Computed values

Formula & Space group & System & Functional & Remark & Result & lab value \\
\hline
Sc2InAlN4 & Pmm2 & - & SG4 & - & computed widest gap in the density of states around E$_{F}$ 1.038 eV; computed occupied-unoccupied gap 1.038 eV & - \\
CoPt3Ni2Si6 & P4mm & Al substituting for Ni (site 1 of 2), 1 in 8 & DFT-HSE06 & - & density of states within about 0.4 eV of the Fermi energy 0.207 states/eV per atom & - \\
monoclinic Cu$_{3}$Au$_{2}$Ni$_{4}$ & C2/m, No. 12 & - & DFT-HSE06 & - & computed E$_{gap}$ 0.00 eV & - \\
cubic InZnNiPd (110) surface & F-43m, No. 216 & slab thickness = 10.9 Å & DFT-HSE06 & - & computed E$_{gap}$ 0.00 eV & - \\
tetragonal Pd$_{4}$RhCa$_{5}$ & P4/mmm, No. 123 & - & rev-vdW-DF2 & - & density of states within about 0.2 eV of the Fermi energy 0.392 states/eV per atom & - \\
rhombohedral CdK$_{2}$Rb$_{2}$P$_{2}$ & R-3m, No. 166 & Sr dopant on a Rb site, on 1 of 8 sublattice sites & DFT-r2SCAN & doubtful: the moment doesn't fit the electron count, so bands are partly filled on this k-mesh & net spin magnetic moment per cell 0.750 Bohr magnetons; maximum spin magnetic moment on a single atom 0.056 Bohr magnetons & - \\
orthorhombic Ru$_{6}$TaHf$_{5}$ (001) surface & Immm, No. 71 & slab thickness = 6.8 Å & DFT-HSE06 & - & electron work function 4.35 eV & - \\
tetragonal MoVTa & P4/nmm, No. 129 & - & r²SCAN+SOC & - & volume per atom 15.6 Å³/atom & - \\
rhombohedral GaZn$_{2}$CuSe$_{4}$ & R3m, No. 160 & neutral missing Zn atom (site 2 of 2), supercell size: 32 atoms, reference: pure elements & DFT-r2SCAN & - & formation energy 0.20 eV & - \\
monoclinic PdTeSe (010) surface & P2$_{1}$/m, No. 11 & slab thickness = 11.7 Å & DFT-PBEsol & - & density of states within about 0.2 eV of the Fermi energy 0.500 states/eV per atom & - \\
monoclinic YHSe$_{2}$ & P2$_{1}$/m, No. 11 & 2D slab, 2-layer stack & r²SCAN+D3(BJ) & - & CBM depth below vacuum 4.13 eV & - \\
cubic Ga$_{3}$InAs$_{4}$ & Pm-3m, No. 221 & - & MACE-MPA-0 (machine-learned potential) & - & incompressibility 69 GPa & - \\
Pt3TaTeSe7 & - & neutral Te-on-Pt antisite (next to 4 Se and 2 Te) in a sheet, 36-atom cell & DFT-HSE06 & - & density of states within about 0.4 eV of the Fermi energy 0.201 states/eV per atom & - \\
monoclinic Zn$_{2}$MgO$_{3}$ & Cc, No. 9 & F dopant on an O site (site 1 of 3), on 1 of 18 sublattice sites & DFT-HSE06 & - & computed widest gap in the density of states around E$_{F}$ 2.931 eV; computed occupied-unoccupied gap 0.000 eV & Zn2MgO3 (alloy, P63mc): band gap 3.99 eV (film, optical transmission) \\
monoclinic SnCoLi$_{2}$S$_{4}$ & Pc, No. 7 & - & DFT-HSE06 & - & lattice parameter a 6.385 Å; lattice parameter b 6.743 Å; lattice parameter c 10.21 Å & - \\
D022 Al$_{3}$V & I4/mmm, No. 139 & Re dopant on a vanadium site, on 1 of 9 sublattice sites & DFT-HSE06 & - & energy of substitution 0.57 eV & - \\